DFT (PBEsol) run on zincblende GaAs, external pressure of 3 GPa finished: compression modulus = 83 GPa; vs measured: GaAs (zincblende, F-43m) at ambient pressure: bulk modulus 78.4 GPa
PET-OMat-S (machine-learned potential) run on RuCuAg [#156] finished: lowest optical-branch frequency at the BZ center (negative for an imaginary mode) = 74.81 cm⁻¹
revPBE run on cubic InP [#216] finished: electron band mass = 0.03 m_0; vs measured: electron mass 0.08 m_e (zincblende, 298 K)
PET-OMAD-S (machine-learned potential) run on L10 ZnPt [#123] (remark: without LO-TO splitting) finished: top zone-centre optical mode = 201 cm⁻¹
optB86b-vdW run on AlGa₂N₃ [#119] finished: hole conductivity effective mass (directional harmonic mean) = 0.465 m_0
DFT (PBEsol) run on NaN3 [R-3m], at 7.5 GPa finished: hole conductivity effective mass (directional harmonic mean) = 1.801 m_0
PET-OMat-S (machine-learned potential) run on ScGaN2 [R-3m], at 8 GPa finished: V/N = 10 Å^3/atom
PET-MAD-S 1.6 (machine-learned potential) run on WNb₂CN₂ [#156] finished: polycrystalline shear modulus in the Voigt-Reuss-Hill approximation = 200.2 GPa, Young's modulus E in the Hill approximation = 484.7 GPa, elastic stiffness coefficient c11 = 510.8 GPa, elastic stiffness coefficient c12 = 164.4 GPa, elastic stiffness coefficient c13 = 121.4 GPa, elastic stiffness coefficient c33 = 684.7 GPa
DFT (PBEsol) run on SnSiGe₂ [#115] finished: elastic stiffness coefficient c44 = 48.95 GPa, Voigt-Reuss-Hill Poisson ratio ν_VRH = 0.241, Vickers hardness HV from an empirical formula = 6.058 GPa, isotropic aggregate VP = 4.885 km/s, transverse sound velocity vt of the polycrystalline aggregate = 2.855 km/s, θD from the mean sound velocity = 324.0 K
DFT (LDA) run on frankdicksonite (BaF₂) finished: electron band mass = 0.48 m_0
DFT (PBEsol) run on CdGeN2 [R-3m] finished: hole conductivity effective mass (directional harmonic mean) = 0.585 m_0, polycrystalline shear modulus in the Voigt-Reuss-Hill approximation = 82.67 GPa, Young's modulus E in the Hill approximation = 216.4 GPa, elastic stiffness coefficient c11 = 354.0 GPa, elastic stiffness coefficient c12 = 119.2 GPa
PET-OMAD-S (machine-learned potential) run on alpha-B₆O, ε_biax = -2% in the (0001) plane finished: V/N = 7 Å^3/atom; vs measured: unstrained B6O (R-3m): volume 7.37 Å³/atom (diffraction)